DFT results

compound	space group	case	functional	remark	atomic volume [Å3/atom]	experiment
rhombohedral C1 Ge1 Sn2	R3m	-	DFT (PBE)	-	22.8	-
tetragonal Se5 Ta1 V1	I4mm	at 4.5 GPa	SevenNet-l3i5 (machine-learned potential)	-	33.2	-
Ni3Au	Imm2	+1% biaxial strain in the (010) plane	EAM (force field)	-	12.7	-
D022 MoAl<sub>3</sub>	-	+0.8% uniaxial strain along [110]	EAM (force field)	doubtful: it relaxed to a cell whose proportions differ from the given one's by over 8%	17.1	unstrained MoAl3 (Cm): volume = 15.11 Å³/atom (diffraction)
rock-salt ZnTe	Fm-3m	-	DFT (PBE)	-	24.0	ZnTe (F-43m): volume = 28.22 Å³/atom (diffraction)
AuAlSbCl	R3m	at 1.5 GPa	PET-OMat-S (machine-learned potential)	-	24.3	-
tetragonal As2 Ga3 Sb1	I-4m2	-	DFT-LDA	-	24.0	-
Hf2Nb2Mo2C5	Cm	-	DFT (PBEsol)	-	12.0	-
O3-sodium cobalt oxide	-	-	DFT (PBEsol)	-	9.3	-
monoclinic Cu4 Na2 S3	C2/m	-2.4% biaxial strain in the (010) plane	DFT (PBEsol)	-	15.5	unstrained Cu4 Na2 S3 (C2/m): volume = 16.50 Å³/atom (diffraction)
rhombohedral Al2 As1 P1	R3m	-	PBE+D3	-	21.9	-
hexagonal Co6 Ge3 Hf1 Si3	P-6m2	-0.75% uniaxial strain along [11-20]	MACE-MPA-0 (machine-learned potential)	-	12.6	-